According to G0W0 from HSE06, HfV2O6 [C2/m] has a smallest direct QP gap between same-spin bands from one-shot GW on HSE06 of 3.45 eV, a spin splitting of the conduction band edge (HSE06+G0W0) of 0.00 eV, a QP energy gap Eg from HSE06-based G0W0 of 3.40 eV and a VBM exchange splitting ΔEex (G₀W₀/HSE06) of 0.00 eV. According to G0W0 from HSE06, triclinic VAgP2S6 [#1] has a smallest direct QP gap between same-spin bands from one-shot GW on HSE06 of 2.16 eV, a spin splitting of the conduction band edge (HSE06+G0W0) of 0.96 eV, a QP energy gap Eg from HSE06-based G0W0 of 2.05 eV and a VBM exchange splitting ΔEex (G₀W₀/HSE06) of 0.17 eV. According to G0W0 from HSE06, triclinic NiCu3Cs2F10 [#2] has a smallest direct QP gap between same-spin bands from one-shot GW on HSE06 of 6.35 eV, a spin splitting of the conduction band edge (HSE06+G0W0) of 1.70 eV, a QP energy gap Eg from HSE06-based G0W0 of 6.31 eV and a VBM exchange splitting ΔEex (G₀W₀/HSE06) of 0.03 eV. According to G0W0 from HSE06, triclinic copper metavanadate [#2] has a smallest direct QP gap between same-spin bands from one-shot GW on HSE06 of 4.26 eV, a spin splitting of the conduction band edge (HSE06+G0W0) of 0.00 eV, a QP energy gap Eg from HSE06-based G0W0 of 4.18 eV and a VBM exchange splitting ΔEex (G₀W₀/HSE06) of 0.00 eV. According to G0W0 from HSE06, monoclinic VSi2O6 [#15] has a smallest direct QP gap between same-spin bands from one-shot GW on HSE06 of 3.56 eV, a spin splitting of the conduction band edge (HSE06+G0W0) of 0.59 eV, a QP energy gap Eg from HSE06-based G0W0 of 3.53 eV and a VBM exchange splitting ΔEex (G₀W₀/HSE06) of 1.79 eV. According to G0W0 from HSE06, cubic VMg6O8 [#225] has a smallest direct QP gap between same-spin bands from one-shot GW on HSE06 of 3.74 eV, a spin splitting of the conduction band edge (HSE06+G0W0) of 0.56 eV, a QP energy gap Eg from HSE06-based G0W0 of 3.74 eV and a VBM exchange splitting ΔEex (G₀W₀/HSE06) of 2.07 eV. According to G0W0 from HSE06, orthorhombic VCa2O4 [#55] has a smallest direct QP gap between same-spin bands from one-shot GW on HSE06 of 3.85 eV, a spin splitting of the conduction band edge (HSE06+G0W0) of 0.52 eV, a QP energy gap Eg from HSE06-based G0W0 of 3.72 eV and a VBM exchange splitting ΔEex (G₀W₀/HSE06) of 1.26 eV. At the G0W0 from HSE06 level, tetragonal CrSrF4 [#140] shows a smallest direct QP gap between same-spin bands from one-shot GW on HSE06 of 7.47 eV, a spin splitting of the conduction band edge (HSE06+G0W0) of 0.75 eV, a QP energy gap Eg from HSE06-based G0W0 of 6.71 eV and a VBM exchange splitting ΔEex (G₀W₀/HSE06) of 4.36 eV. At the G0W0 from HSE06 level, ZnVAs2S6 [C2] shows a smallest direct QP gap between same-spin bands from one-shot GW on HSE06 of 1.78 eV, a spin splitting of the conduction band edge (HSE06+G0W0) of 0.00 eV, a QP energy gap Eg from HSE06-based G0W0 of 1.67 eV and a VBM exchange splitting ΔEex (G₀W₀/HSE06) of 0.00 eV. At the G0W0 from HSE06 level, rhombohedral Ti8O13 [#148] shows a smallest direct QP gap between same-spin bands from one-shot GW on HSE06 of 2.02 eV, a spin splitting of the conduction band edge (HSE06+G0W0) of 0.00 eV, a QP energy gap Eg from HSE06-based G0W0 of 2.02 eV and a VBM exchange splitting ΔEex (G₀W₀/HSE06) of 0.00 eV. According to G0W0 from HSE06, orthorhombic Cu2SrO3 [#65] has a smallest direct QP gap between same-spin bands from one-shot GW on HSE06 of 4.45 eV, a spin splitting of the conduction band edge (HSE06+G0W0) of 0.00 eV, a QP energy gap Eg from HSE06-based G0W0 of 3.90 eV and a VBM exchange splitting ΔEex (G₀W₀/HSE06) of 0.00 eV. According to G0W0 from HSE06, CuNi3O4 [Cmmm] has a smallest direct QP gap between same-spin bands from one-shot GW on HSE06 of 3.81 eV, a spin splitting of the conduction band edge (HSE06+G0W0) of 0.00 eV, a QP energy gap Eg from HSE06-based G0W0 of 3.60 eV and a VBM exchange splitting ΔEex (G₀W₀/HSE06) of 0.00 eV. At the G0W0 from HSE06 level, Bi2CuFeO6 [R3] shows a smallest direct QP gap between same-spin bands from one-shot GW on HSE06 of 1.85 eV, a spin splitting of the conduction band edge (HSE06+G0W0) of 1.71 eV, a QP energy gap Eg from HSE06-based G0W0 of 1.54 eV and a VBM exchange splitting ΔEex (G₀W₀/HSE06) of 0.29 eV. According to G0W0 from HSE06, LiNi3O4 [C2/m] has a smallest direct QP gap between same-spin bands from one-shot GW on HSE06 of 2.44 eV, a spin splitting of the conduction band edge (HSE06+G0W0) of 0.66 eV, a QP energy gap Eg from HSE06-based G0W0 of 1.97 eV and a VBM exchange splitting ΔEex (G₀W₀/HSE06) of 0.37 eV. According to G0W0 from HSE06, rhombohedral MoV3O6 [#146] has a smallest direct QP gap between same-spin bands from one-shot GW on HSE06 of 2.12 eV, a spin splitting of the conduction band edge (HSE06+G0W0) of 0.00 eV, a QP energy gap Eg from HSE06-based G0W0 of 2.07 eV and a VBM exchange splitting ΔEex (G₀W₀/HSE06) of 0.00 eV. At the G0W0 from HSE06 level, tetragonal Ni2CdO4 [#141] shows a smallest direct QP gap between same-spin bands from one-shot GW on HSE06 of 2.28 eV, a spin splitting of the conduction band edge (HSE06+G0W0) of 0.51 eV, a QP energy gap Eg from HSE06-based G0W0 of 1.86 eV and a VBM exchange splitting ΔEex (G₀W₀/HSE06) of 0.82 eV. As measured, CrVO4 (Cmcm) has an optical gap of 2.62 eV (from a Tauc plot for direct transitions, at room temperature, by optical absorption, on a pressed polycrystalline pellet). According to G0W0 from HSE06, orthorhombic chromium orthovanadate [#63] has a smallest direct QP gap between same-spin bands from one-shot GW on HSE06 of 4.44 eV, a spin splitting of the conduction band edge (HSE06+G0W0) of 0.00 eV, a QP energy gap Eg from HSE06-based G0W0 of 4.18 eV and a VBM exchange splitting ΔEex (G₀W₀/HSE06) of 0.00 eV. According to G0W0 from HSE06, orthorhombic VCrMgO4 [#74] has a smallest direct QP gap between same-spin bands from one-shot GW on HSE06 of 3.59 eV, a spin splitting of the conduction band edge (HSE06+G0W0) of 0.98 eV, a QP energy gap Eg from HSE06-based G0W0 of 3.25 eV and a VBM exchange splitting ΔEex (G₀W₀/HSE06) of 0.82 eV. At the G0W0 from HSE06 level, Ti2VO4 [Fdd2] shows a smallest direct QP gap between same-spin bands from one-shot GW on HSE06 of 1.69 eV, a spin splitting of the conduction band edge (HSE06+G0W0) of 0.55 eV, a QP energy gap Eg from HSE06-based G0W0 of 1.44 eV and a VBM exchange splitting ΔEex (G₀W₀/HSE06) of 0.21 eV. According to G0W0 from HSE06, triclinic VAgAs2S6 [#1] has a smallest direct QP gap between same-spin bands from one-shot GW on HSE06 of 2.07 eV, a spin splitting of the conduction band edge (HSE06+G0W0) of 0.54 eV, a QP energy gap Eg from HSE06-based G0W0 of 1.98 eV and a VBM exchange splitting ΔEex (G₀W₀/HSE06) of 0.12 eV. At the G0W0 from HSE06 level, Ruddlesden–Popper V2Sr3O7 [#139] shows a smallest direct QP gap between same-spin bands from one-shot GW on HSE06 of 2.43 eV, a spin splitting of the conduction band edge (HSE06+G0W0) of 0.00 eV, a QP energy gap Eg from HSE06-based G0W0 of 2.27 eV and a VBM exchange splitting ΔEex (G₀W₀/HSE06) of 0.00 eV. At the G0W0 from HSE06 level, triclinic VCuF6 [#2] shows a smallest direct QP gap between same-spin bands from one-shot GW on HSE06 of 5.25 eV, a spin splitting of the conduction band edge (HSE06+G0W0) of 0.60 eV, a QP energy gap Eg from HSE06-based G0W0 of 5.25 eV and a VBM exchange splitting ΔEex (G₀W₀/HSE06) of 1.54 eV. At the G0W0 from HSE06 level, manganese(II) titanate-I shows a smallest direct QP gap between same-spin bands from one-shot GW on HSE06 of 4.25 eV, a spin splitting of the conduction band edge (HSE06+G0W0) of 0.00 eV, a QP energy gap Eg from HSE06-based G0W0 of 4.19 eV and a VBM exchange splitting ΔEex (G₀W₀/HSE06) of 0.00 eV.